Computed values

Zn$_3$HgCdTe$_5$ (Cm), +1% [001] uniaxial strain | GGA-PBEsol | cell volume per atom 30.4 Å³/atom
GaAlNAs (Pc) | GGA-PBE | mean distance d$_{avg}$ of the 4 nearest atoms from the As site 2.434 Å
GdYN2 (P-6m2), at 15 GPa | PET-OMat-S (machine-learned potential) (remark: without LO-TO splitting) | ω$_{max}$(Γ) 476 cm-1
wurtzite BAs, under biaxial strain of +1.2% in the (0001) plane | MACE-MPA-0 (machine-learned potential) | cell volume per atom 14.3 Å³/atom [experimental value: unstrained BAs (F-43m): volume = 13.63 Å³/atom (diffraction)]
CdZnCl4 (C2/m) | BLYP+D3 | cell volume per atom 23.1 Å³/atom
rhombohedral NbNaO$_3$ (R3c), +1.5% [0001] uniaxial strain | GGA-PBE (remark: doubtful) | m$_h$* (harmonic average over directions) 2.787 m₀
BiCdBaF (P4/nmm), -1% [001] uniaxial strain | PET-MAD-S 1.6 (machine-learned potential) | E(ε) − E(0) 0.156 meV atom⁻¹ | uniaxial stress (tension positive) -0.174 GPa
Sn$_2$CuAu (P3m1) | PET-OMat-S (machine-learned potential) | elastic tensor component C$_{44}$ 28.91 GPa | polycrystalline Poisson's ratio ν (Hill average) 0.351 | aggregate compressional wave velocity V$_P$ 3.286 km/s | polycrystalline transverse sound velocity 1.573 km/s | Debye temperature from elastic wave velocities 189.1 K
zinc-blende AgI, zinc-blende starting geometry | PBE+D3(BJ) | ε(0) 6.9 [experimental value: static permittivity = 10 (sphalerite)]
cubic Laves phase Al$_2$Ca | PET-OMAD-S (machine-learned potential) | aggregate compressional wave velocity V$_P$ 6.428 km/s | polycrystalline transverse sound velocity 3.826 km/s | Debye temperature from elastic wave velocities 457.8 K
rutile VO$_2$ (P4$_2$/mnm) | PW91 (remark: doubtful: it includes the strain energy of another functional's geometry) | E$_{form}$ -2.51 eV atom⁻¹ [experimental value: formation enthalpy = -713 kJ/mol (tetragonal)]
ZnCdGe$_2$O$_4$ (Cm) | rev-vdW-DF2 | E$_{form}$ -1.26 eV atom⁻¹
Sc$_3$BN$_4$ (P3m1) | GW (G0W0@PBEsol) | calculated min. direct gap 3.319 eV
MnCoPtNi (Pmmm), +3% biaxial strain in the (001) plane | r²SCAN | calculated band-gap energy 0.00 eV
MoHfN$_2$ (P$\bar{6}$m2) | PET-OMat-S (machine-learned potential) | cell volume per atom 12.6 Å³/atom
NiAu$_2$Fe (P4/mmm) | PET-OMat-S (machine-learned potential) (remark: not the ground state) | cell volume per atom 14.8 Å³/atom
AuIn (P3m1) | GGA-PBE (remark: doubtful) | mean Fermi velocity ⟨v$_F$⟩ 8.465 10⁵ m/s
PtSb$_2$ (P$\bar{3}$m1) | DFT-LDA | lowest zone-centre optic mode frequency (negative when imaginary) 115.7 cm-1
CrWSi$_4$ (Cmmm), under biaxial strain of +1.6% in the (001) plane | DFT-LDA | maximum first-shell Si–neighbour separation r$_{max}$ 2.638 Å | perpendicular strain ε$_⊥$ along the (001) normal -0.568 %
L12 Pb$_3$La, under biaxial strain of -2% in the (001) plane | PET-OMAD-S (machine-learned potential) | cell volume per atom 29.4 Å³/atom [experimental value: unstrained Pb3La (Pm-3m): volume = 30.16 Å³/atom (diffraction)]
SiGe (P3m1), +1% biaxial strain in the (10-10) plane | PBEsol0 | calculated min. direct gap 2.018 eV
ordered Sn$_{0.125}$Si$_{0.875}$C (P3m1) | PW91 | calculated min. direct gap 2.392 eV
TaMoSeTe3, sheet | MS2 (remark: doubtful) | vacuum work function 5.11 eV
MnCuSb (I$\bar{4}$m2), under biaxial strain of +2% in the (100) plane, other dimensions fixed | MACE-MPA-0 (machine-learned potential) | E(ε) − E(0) 6.245 meV atom⁻¹ | average of the two in-plane principal stresses (tension taken as positive) 2.553 GPa
ordered NbAs$_{0.25}$P$_{0.75}$ (Pmm2), under biaxial strain of +1% in the (001) plane | PET-OMat-S (machine-learned potential) | cell volume per atom 16.8 Å³/atom
MoWSe$_3$Te (P3m1), -1.5% [1$\bar{1}$00] uniaxial strain | revTPSS | calculated band-gap energy 0.42 eV
Hf4S7Se (P3m1), -2.25% biaxial strain in the (0001) plane | r²SCAN+rVV10 | calculated band-gap energy 0.96 eV
MnInO$_3$ (P6$_3$/mmc), opposite spins on successive (0001) layers | GGA-PBEsol | cell volume per atom 11.5 Å³/atom
Sn$_5$ZnO$_6$, nanosheet | GGA-PBEsol (remark: doubtful) | electron affinity 2.52 eV
SrAg2Hg (Cmcm), +1.2% uniaxial strain along [001] | DFT-LDA | electronic density of states near the Fermi level (within about 0.2 eV) 0.404 states/eV per atom
ordered CuSe$_{0.5}$Te$_{0.5}$ (P$\bar{6}$m2) | PET-OMAD-S (machine-learned potential) | cell volume per atom 18.1 Å³/atom
IrRu$_5$ (P$\bar{6}$m2), +1.6% [1$\bar{1}$00] uniaxial strain | DFT-LDA | cell volume per atom 13.4 Å³/atom